Calculated properties

HSE03 run on chalcopyrite zinc silicon arsenide(110) (I-42d, no. 122), 4.0 Å thick finished: calculated band gap = 1.64 eV; vs lab value: bulk ZnSiAs2 (chalcopyrite, I-42d): band gap = 1.74 eV (298 K, pseudodirect)
GGA-PBEsol run on ordered CdS0.5Te0.5(11-20) (R3m, no. 160), 6.7 Å thick finished: electron affinity (EA) = 4.13 eV
PBEsol+D3 run on BiSbTe3 (C2/m, no. 12), 2D slab, 1 monolayer finished: electron affinity (EA) = 4.12 eV
GGA-PBE run on NaAlGe(100) (P4/nmm, no. 129), 8.4 Å thick finished: work function Φ = 3.26 eV
GFN1-xTB (tight binding) run on GeSi7 (Pm) finished: mean atomic volume = 22.3 Å³ per atom
PBE+D3(BJ) run on ordered Hf0.5Ti0.5S2 (C2/c, no. 15), 2D slab, 2 monolayers finished: cleavage energy Ecl = 0.48 J/m2
GGA-PBE run on niobium pentoxide, neutral O vacancy (site 4 of 5) in a sheet, periodic cell with 28 atoms (remark: doubtful) finished: work function Φ = 4.78 eV
GGA-PBE run on ordered InP0.5Sb0.5(11-20) (R3m, no. 160), 6.7 Å thick finished: calculated band gap = 0.45 eV
r2SCAN+D3(BJ) run on hexagonal diamond Sn (P63/mmc), (0001) surface, 7.7 Å film, hydrogen-capped finished: IP = 4.81 eV
GGA-PBE run on Li2AgGe(0001) (R-3m, no. 166), 14.4 Å thick finished: surface formation energy = 0.49 J/m2
PET-OMat-S (machine-learned potential) run on Ca3Ag3PAs2 (P3), neutral As vacancy (next to 3 Ag and 6 Ca), 27-atom cell, from the pure elements finished: E_f = 3.01 eV
r²SCAN run on TaNbVN3 (R3, no. 146), Ta-site Hf, 1 out of 4 (remark: doubtful) finished: N(E) within ~0.4 eV of EF = 0.211 states/eV per atom
PET-OMat-S (machine-learned potential) run on Cd2NF(11-20) (R-3m, no. 166), 5.2 Å thick finished: surface formation energy = 0.85 J/m2
GGA-PBE run on 2H-copper scandium oxide(11-20) (P63/mmc, no. 194), 8.1 Å thick finished: IP = 4.26 eV
r²SCAN run on PdNiSi(010) (Amm2, no. 38), 16.9 Å thick (remark: doubtful: it includes the strain energy of another functional's geometry) finished: surface formation energy = 1.63 J/m2
GGA-PBEsol run on CdGePAs (R3m, no. 160) finished: mean atomic volume = 24.2 Å³ per atom
Stillinger-Weber (force field) run on Zn7CdS2Se2Te4 (Pm, no. 6) finished: mean atomic volume = 25.4 Å³ per atom
GGA-PBEsol run on diruthenium phosphide (Fm-3m, no. 225) finished: a-axis length = 5.490 angstrom
GGA-PBE run on GaAlSbBi, (11-20)-oriented film, approximately 9 Å thick, indexed in the unit cell of the ordered structure finished: a-axis length = 7.752 angstrom, lattice parameter b = 7.754 angstrom, avg. NN distance rNN = 2.712 angstrom, vertical height h between the lowest and highest atoms = 7.542 angstrom
GGA-PBEsol run on Mn2ZnAl (P4/mmm, no. 123) finished: total magnetic moment per atom = 1.25 μB/atom
HSE06@PBE run on MoO3-II (P21/m), sheet, 2 layers finished: calculated direct gap Eg,dir = 4.188 eV; vs lab value: MoO3 (orthorhombic alpha-MoO3, Pnma): smallest direct gap = 3.2 eV (nanostructure, diffuse reflectance spectroscopy)
PET-OMAD-S (machine-learned potential) run on MgAg (P3m1, no. 156), neutral Mg vacancy (site 2 of 6), 48-site supercell, μ_Mg at the Mg-rich limit finished: E_f = 0.95 eV
r2SCAN+D3(BJ)-ATM run on barium zirconate(100) (I4/mcm, no. 140), 11.9 Å thick finished: surface formation energy = 1.47 J/m2
HSE06@PBE run on diamond cubic silicon(001), d_slab = 10.9 Å, hydrogen termination finished: calculated band gap = 1.84 eV; vs lab value: bulk Si (diamond structure, Fd-3m): band gap = 1.12 eV
GGA-PBE run on In2Ga2AlAs5 (R3m, no. 160), neutral As on the Ga site (site 2 of 2), 40-site supercell, all Δμ = 0 relative to the elemental phases (remark: doubtful) finished: E_f = 1.59 eV
GGA-PBEsol run on TiMoN2 (P-6m2, no. 187), Mo-site Sb, 11.1% Sb doping finished: N(E) within ~0.4 eV of EF = 0.348 states/eV per atom
GGA-PBE run on Si2Ge5C (P-42m, no. 111) finished: bulk modulus B = 82 GPa
r2SCAN+SOC run on PdPb2(101) (I4/mcm, no. 140), 9.1 Å thick finished: work function Φ = 3.98 eV
GGA-PBE run on FeCoB(010) (Ima2, no. 46), 10.0 Å thick finished: N(E) within ~0.2 eV of EF = 0.804 states/eV per atom, spin polarization near the Fermi level = -40.30 %, largest local magnetic moment (spin contribution) = 2.785 μ_B
GGA-PBEsol run on MgScAlO4 (R3m), neutral O vacancy (next to 1 Mg and 3 Sc), 28-atom cell finished: calculated largest eigenvalue gap in the neighborhood of the Fermi level = 2.414 eV, calculated energy of the lowest unoccupied state relative to the highest occupied state = 1.452 eV
GGA-PBEsol run on GaAlP2 (I-42d), In substituting for Al, 1 in 8 finished: a-axis length = 5.485 angstrom, c lattice constant = 10.94 angstrom, ⟨dNN⟩ (dopant site, 4-fold coordination) = 2.502 angstrom, relative change in volume per atom = 1.337 %
GGA-PBE run on zirconium digermanide(010) (Cmcm, no. 63), 14.9 Å thick (remark: doubtful: it includes the strain energy of another functional's geometry) finished: surface formation energy = 1.20 J/m2